Simulation summary

P3O4Br in P4/mmm | r2SCAN | calculated density 3.954 g cm⁻³ | average nearest-neighbor distance 2.104 Å | lattice parameter a 3.448 Å | length of lattice vector c 8.365 Å | first-shell ⟨d⟩ at the P site 2.046 Å
Ti3Ir in Immm | r2SCAN | density of states within about 0.2 eV of the Fermi energy 0.990 states/eV per atom | Fermi-surface average of vF 2.888 10⁵ m/s
Ba2NiSbO6 in Fm-3m | TPSS | E_form -1.94 eV atom⁻¹
MgV2O6 in C2/m, at 4 GPa | r2SCAN (remark: without LO-TO splitting) | maximum zone-center phonon frequency (no LO-TO splitting) 951 1/cm [experiment: MgV2O6 (C2/m) at ambient pressure: highest zone-centre phonon = 925 cm⁻¹ (powder, Raman)]
Al₃BN₂P₂ in #115, +2.4% biaxial strain in the (001) plane | QSGW | computed E_gap 1.99 eV
SnCdPAs in #160 | PBEsol | E_form -0.05 eV atom⁻¹
Al₄InAs₄Sb in #160, on the lattice of InAl4P4Sb | r2SCAN | lowest optical-branch frequency at the BZ center (negative for an imaginary mode) 31.54 1/cm
Sn₂Ru₂ZrHf in #115 | PET-OMAD-S (machine-learned potential) | bulk modulus B 130 GPa